Simulation summary

We ran MACE-MPA-0 (machine-learned potential) on Au₂PbSe₄Zr [Imm2] (remark: doubtful: it relaxed to a cell whose proportions differ from the given one's by over 8%) and found that its cell volume per atom is 26 Å³/atom.
When Ni₂PbZn [Fm-3m] is calculated with revPBE, the cell volume per atom is 15 Å³/atom.
We ran SevenNet-0 (machine-learned potential) on AlGa₂N₃ [P3m1] and found that its cell volume per atom is 11 Å³/atom.
We ran PBE on Cs₂S₃ (dicesium trisulfide) [Cmc2₁] and found that its CBM effective mass is 0.66 mₑ.
We ran r2SCAN on Al₂AsIn₂Sb₃ [Pmm2] and found that its minimum optical phonon frequency ω_min at the Γ point (imaginary modes negative) is 43.21 cm⁻¹.
When Ga₂N₃Sc [P3m1] is calculated with r2SCAN (remark: doubtful: it includes the strain energy of another functional's geometry), the formation enthalpy is -1.0 eV/atom.
We ran r2SCAN on MgCu2-type Al₂Ca and found that its cell volume per atom is 21 Å³/atom. When Al2Ca (Fd-3m) is measured, the volume is 21.49 Å³/atom (diffraction).
We ran PBE on AlGd₃Ge [Pm-3m] (remark: doubtful) and found that its near-Fermi-level density of states (DOS, window half-width ≈ 0.2 eV) is 0.807 states/eV per atom and its spin polarization ratio near the Fermi energy is -45.66 %.
We ran PET-OMat-S (machine-learned potential) on GaAlN2 [P3m1] (+0.75% uniaxial strain along [0001]) and found that its elastic strain energy is 0.627 meV per atom and its uniaxial normal stress (compression negative) is 2.476 GPa.
We ran PBE+U on BaFe₄GdO₇ [P2₁] and found that its largest local spin magnetic moment μ_spin is 6.840 Bohr magnetons.
We ran PBE+U on LuO₈SbV₂ [I-4m2] and found that its unit-cell edge length a is 7.141 Å and its cell length c is 6.361 Å.
When CO₄Si [I4₁md] is calculated with r2SCAN, the cell volume per atom is 9 Å³/atom.